{"formula": "AuAg8In2Sb", "sg": "Amm2", "case": "-1.6% biaxial strain in the (001) plane", "xc": "DFT-PBEsol", "mean density of states in a window of roughly ±0.4 eV centred on EF [states/eV per atom]": 0.291, "elastic strain energy [meV per atom]": 3.881, "mean in-plane stress (negative in compression) [GPa]": -2.170}
{"formula": "3R-MoSe2", "sg": "R3m", "case": "-1% biaxial strain in the (0001) plane", "xc": "PBE+D3(BJ)", "remark": "without LO-TO splitting", "top zone-centre optical mode [cm⁻¹]": 349, "experiment": "MoSe2 (bilayer, P63/mmc): highest zone-centre phonon = 354 cm⁻¹ (few layers, 2 layers, 4 K, near-resonant Raman)"}
{"formula": "SnGeSeTe", "case": "atomically thin sheet, -0.8% uniaxial strain along a shortest lattice vector", "xc": "rSCAN", "remark": "doubtful", "electron affinity (EA) [eV]": 3.36}
{"formula": "ScZr3Si4", "sg": "Imm2", "xc": "MACE-MPA-0 (machine-learned potential)", "cell volume per atom [Å³ per atom]": 17.6}
{"formula": "LiAu2P2", "sg": "I4/mmm", "xc": "DFT-PBE", "cell volume per atom [Å³ per atom]": 18.5}
{"formula": "Hf2ZrSi3N8", "sg": "P1", "case": "-2% biaxial strain in the (010) plane", "xc": "DFT-PBEsol", "cell volume per atom [Å³ per atom]": 11.2}
{"formula": "InGaAl4N6", "sg": "Cm", "case": "+1.6% biaxial strain in the (100) plane, other dimensions held", "xc": "HSE06@PBE", "theoretical band gap [eV]": 3.55}
{"formula": "ZrWN2", "sg": "Pmm2", "xc": "DFT-PBE", "theoretical band gap [eV]": 0.00}